Formula & Symmetry & System & Functional & Remark & Result & measured \\
\hline
VSc$_{3}$O$_{4}$Br$_{4}$ & Fmm2, No. 42 & under 3 GPa pressure & r2SCAN+D3(BJ) & - & lattice constant a 6.971 Å; b 7.709 Å; unit-cell edge length c 16.37 Å; theoretical density 4.300 g/cm3; mean distance to the closest neighbouring atom 2.198 Å; min. V–1NN distance 1.971 Å & - \\
ordered MgBr$_{0.5}$I$_{1.5}$ & Pm, No. 6 & ε_[010] = +1.5%, uniaxial & HSE06+D3 & - & lattice constant a 6.948 Å; b 4.145 Å; unit-cell edge length c 7.018 Å; theoretical density 4.184 g/cm3; mean distance to the closest neighbouring atom 2.799 Å; min. Mg–1NN distance 2.690 Å & - \\
Fe2PtPd & P4/mmm & - & r²SCAN & - & lattice constant a 3.857 Å; unit-cell edge length c 3.710 Å; theoretical density 12.43 g/cm3; mean distance to the closest neighbouring atom 2.676 Å & - \\
Mg3Zn2O5 & Immm & - & r²SCAN & - & lattice constant a 2.995 Å; b 4.225 Å; unit-cell edge length c 14.95 Å; theoretical density 4.980 g/cm3; mean distance to the closest neighbouring atom 2.098 Å & - \\
YBi3O4Se2 & Amm2 & -1% biaxial strain in the (001) plane & r²SCAN & - & lattice constant a 5.420 Å; b 5.420 Å; unit-cell edge length c 12.33 Å; theoretical density 8.601 g/cm3; mean distance to the closest neighbouring atom 2.453 Å; min. Se–1NN distance 3.166 Å & - \\
MgV2O6 & C2/m & +0.8% biaxial strain in the (001) plane & r²SCAN & doubtful: this method may have relaxed the cell to another structure than the given one & lattice constant a 9.834 Å; b 3.471 Å; unit-cell edge length c 6.973 Å; theoretical density 3.135 g/cm3; mean distance to the closest neighbouring atom 1.733 Å; min. O–1NN distance 1.627 Å & MgV2O6 (C2/m): a = 9.279, b = 3.502, c = 6.731 Å (powder, X-ray diffraction, on the paper's own axes) \\
Cu2Sc2STe3 & C2 & +0.5% biaxial strain in the (100) plane & r²SCAN & - & lattice constant a 13.72 Å; b 4.449 Å; unit-cell edge length c 6.467 Å; theoretical density 5.575 g/cm3; mean distance to the closest neighbouring atom 2.463 Å; min. S–1NN distance 2.262 Å & - \\
barium orthovanadate (Ba$_{3}$V$_{2}$O$_{8}$) & R-3m, No. 166 & - & r²SCAN & - & lattice constant a 5.790 Å; unit-cell edge length c 21.34 Å; theoretical density 5.160 g/cm3; mean distance to the closest neighbouring atom 1.929 Å; min. Ba–1NN distance 2.615 Å; longest Ba–X distance (X = first-shell neighbor) 2.953 Å & a = 5.785, c = 21.317 Å (powder X-ray diffraction), density = 5.14 g/cm³ \\
Sn$_{3}$Rh$_{4}$Nb$_{4}$Sb & P-43m, No. 215 & under biaxial strain of +0.5% in the (111) plane & r²SCAN & - & lattice constant a 6.179 Å; theoretical density 8.877 g/cm3; mean distance to the closest neighbouring atom 2.659 Å; min. Sn–1NN distance 2.679 Å; longest Sn–X distance (X = first-shell neighbor) 2.686 Å; strain along the (111) plane normal -0.484 % & - \\
strontium orthogermanate (Sr$_{2}$GeO$_{4}$) & Fddd, No. 70 & - & r²SCAN & - & lattice constant a 6.574 Å; b 10.46 Å; unit-cell edge length c 13.05 Å; theoretical density 4.615 g/cm3; mean distance to the closest neighbouring atom 1.970 Å & - \\
CuRuHf$_{2}$ & Fm-3m, No. 225 & - & r²SCAN & - & lattice constant a 6.465 Å; theoretical density 12.82 g/cm3; mean distance to the closest neighbouring atom 2.799 Å; min. Hf–1NN distance 2.799 Å; longest Hf–X distance (X = first-shell neighbor) 2.799 Å & - \\
Sr2Cu2Zn & Immm & - & r²SCAN & - & lattice constant a 4.242 Å; b 6.116 Å; unit-cell edge length c 9.543 Å; theoretical density 4.932 g/cm3; mean distance to the closest neighbouring atom 2.775 Å & - \\
GaAl3BAs5 & R3m & -0.75% biaxial strain in the (0001) plane & HSE06 & - & lattice constant a 3.869 Å; unit-cell edge length c 48.24 Å; theoretical density 4.270 g/cm3; mean distance to the closest neighbouring atom 2.329 Å; min. Ga–1NN distance 2.403 Å; longest Ga–X distance (X = first-shell neighbor) 2.442 Å & - \\
AuPd$_{3}$ & I4/mmm, No. 139 & under 4 GPa pressure & r²SCAN & - & lattice constant a 3.937 Å; unit-cell edge length c 7.856 Å; theoretical density 14.08 g/cm3; mean distance to the closest neighbouring atom 2.781 Å; min. Au–1NN distance 2.781 Å; longest Au–X distance (X = first-shell neighbor) 2.784 Å & - \\
orthorhombic tungsten phosphide & - & under biaxial strain of +1.5% in the (001) plane & r²SCAN & - & lattice constant a 5.823 Å; b 3.315 Å; unit-cell edge length c 6.138 Å; theoretical density 12.04 g/cm3; mean distance to the closest neighbouring atom 2.468 Å; min. W–1NN distance 2.468 Å & WP (Pnma): a = 5.717, b = 3.238, c = 6.219 Å (diffraction, on the paper's own axes); unstrained WP (MnP type, Pnma): density = 12.06 g/cm³ (direct density measurement) \\
ZrKF$_{5}$ & Immm, No. 71 & under biaxial strain of -0.5% in the (001) plane & r²SCAN & - & lattice constant a 4.167 Å; b 7.380 Å; unit-cell edge length c 9.121 Å; theoretical density 2.668 g/cm3; mean distance to the closest neighbouring atom 2.083 Å; min. Zr–1NN distance 1.972 Å & - \\
ZnHg$_{3}$Se$_{2}$Te$_{2}$ & Amm2, No. 38 & - & r²SCAN & - & lattice constant a 4.406 Å; b 8.897 Å; unit-cell edge length c 12.51 Å; theoretical density 7.319 g/cm3; mean distance to the closest neighbouring atom 2.642 Å; mean separation ⟨d⟩ between selenium and its 4 closest neighbors 2.657 Å & - \\
Ag$_{2}$La$_{2}$O$_{5}$ & C2/m, No. 12 & under biaxial strain of -1.5% in the (100) plane & r²SCAN & - & lattice constant a 13.24 Å; b 4.188 Å; unit-cell edge length c 5.149 Å; theoretical density 7.073 g/cm3; mean distance to the closest neighbouring atom 2.157 Å; min. La–1NN distance 2.396 Å & - \\
B7N4P3 & I-4m2 & at 4.5 GPa & r²SCAN & - & lattice constant a 2.835 Å; unit-cell edge length c 27.90 Å; theoretical density 3.327 g/cm3; mean distance to the closest neighbouring atom 1.720 Å; min. N–1NN distance 1.649 Å; longest N–X distance (X = first-shell neighbor) 1.658 Å & - \\
AgRhMg$_{6}$ & I4/mmm, No. 139 & - & r²SCAN & - & lattice constant a 4.592 Å; unit-cell edge length c 14.54 Å; theoretical density 3.862 g/cm3; mean distance to the closest neighbouring atom 2.828 Å & - \\
AlBP$_{2}$ & P-4m2, No. 115 & - & r²SCAN & - & lattice constant a 3.487 Å; unit-cell edge length c 5.211 Å; theoretical density 2.615 g/cm3; mean distance to the closest neighbouring atom 2.120 Å; min. Al–1NN distance 2.310 Å; longest Al–X distance (X = first-shell neighbor) 2.310 Å & - \\
Be$_{2}$Si$_{2}$Bi$_{3}$Sb & C2, No. 5 & - & GGA-PBEsol & - & lattice constant a 13.27 Å; b 5.933 Å; unit-cell edge length c 5.909 Å; theoretical density 6.554 g/cm3; mean distance to the closest neighbouring atom 2.497 Å; lattice angle β of the conventional cell 116.3 ° & - \\
Mg$_{2}$NaRbP$_{2}$ & P4mm, No. 99 & - & r²SCAN & - & lattice constant a 4.375 Å; unit-cell edge length c 7.897 Å; theoretical density 2.406 g/cm3; mean distance to the closest neighbouring atom 2.843 Å & - \\
Ag$_{4}$Rh & I4/m, No. 87 & ε_[001] = +2.4%, uniaxial & r²SCAN & - & lattice constant a 6.302 Å; unit-cell edge length c 4.168 Å; theoretical density 10.72 g/cm3; mean distance to the closest neighbouring atom 2.804 Å; min. Rh–1NN distance 2.817 Å; longest Rh–X distance (X = first-shell neighbor) 2.875 Å & - \\